HSE06 run on MoPt (space group Amm2) finished: volume per atom = 15 A^3/atom
HSE06 run on Mo2LuSi2 (space group I4/mmm) finished: volume per atom = 17 A^3/atom
r2SCAN run on Mo2W5Ta (space group I4/mmm) finished: volume per atom = 16 A^3/atom
BEEF-vdW run on Ba2Zn4AlGaSn2 (space group Amm2) finished: volume per atom = 25 A^3/atom
r2SCAN run on Sc3SbTe2 (space group Immm) finished: volume per atom = 26 A^3/atom
PBEsol+U run on wurtzite zinc oxide, biaxial ε_∥ = -1%, (10-10) plane finished: volume per atom = 11 A^3/atom [measured: unstrained ZnO (P63mc): volume 11.80 Å³/atom (diffraction)]
PBEsol run on strontium aluminate (space group Pnma) finished: volume per atom = 10 A^3/atom [measured: SrAl2O4 (P21): volume 13.71 Å³/atom (diffraction)]
PBEsol run on Al2Ni3Mo (space group P4/mmm) finished: volume per atom = 12 A^3/atom